| Compound | Space group | System | Functional | Remark | Result | expt. |
|---|---|---|---|---|---|---|
| TaMoCSi | R3m, no. 160 | +1.6% biaxial strain in the (0001) plane, other dimensions held | r2SCAN meta-GGA | - | DOS within ~0.2 eV of EF 0.779 states/eV per atom; mean carrier speed at the Fermi energy 3.799 10⁵ m/s; E(ε) − E(0) 8.897 meV per atom; average in-plane stress (σxx + σyy)/2 (tensile > 0) 6.398 GPa | - |
| Pb2ZrSnO6 | Cm, no. 8 | - | DFT (PBE) | - | elastic-constant Debye temperature TD 359.9 K | - |
| α-Si3N4 | P31c, no. 159 | -1% biaxial strain in the (11-20) plane | MACE-MPA-0 (machine-learned potential) | - | cell volume per atom 10.5 Å^3/atom | unstrained Si3N4 (P31c): volume = 10.49 Å³/atom (diffraction) |
| LiAg7 | Fm-3m, no. 225 | - | DFT (PBE) | - | formation energy from the elements -0.08 eV atom⁻¹ | - |
| Cu2GaAlO4 | P-3m1 | - | DFT (PBEsol) | - | CBM effective mass 0.54 m0 | - |
| Ir2Pd | I4/mmm, no. 139 | -0.8% biaxial strain in the (001) plane | PET-OMat-S (machine-learned potential) | - | min. optical phonon freq. at Γ (imag. as negative) 117.2 cm-1 | - |
| Cd2AsBr | R3m, no. 160 | - | SevenNet-l3i5+D3(BJ) (machine-learned potential) | doubtful: the cell is unstable against strain in DFT | bulk modulus B0 30 GPa | - |
| HgZnS2 | P3m1, no. 156 | - | r2SCAN meta-GGA | - | CBM effective mass 0.09 m0 | - |
| HfZr2TiO8 | Pm | +2.4% shear strain between [010] and [100] | HSE06 hybrid DFT | - | calculated Eg^dir 3.965 eV | - |
| Ga2TeSe | - | sheet, +2% uniaxial strain along a shortest lattice vector | vdW-DF-cx | doubtful | valence band maximum below the vacuum level 5.47 eV | - |
| Mg2SnSiO6 | R3 | - | SevenNet-0 (machine-learned potential) | - | C44 62.42 GPa; isotropic Poisson ratio (VRH) 0.286; isotropic aggregate VP 7.509 km/s; S-wave velocity of the polycrystalline material 4.111 km/s; elastic-constant Debye temperature TD 625.9 K | - |
| ZrTi3Si4 | P21/m | +0.75% uniaxial strain along [010] | r2SCAN meta-GGA | - | distance from zirconium to the furthest atom in its first coordination sphere 2.846 Å; strain averaged over the two transverse directions -0.217 % | - |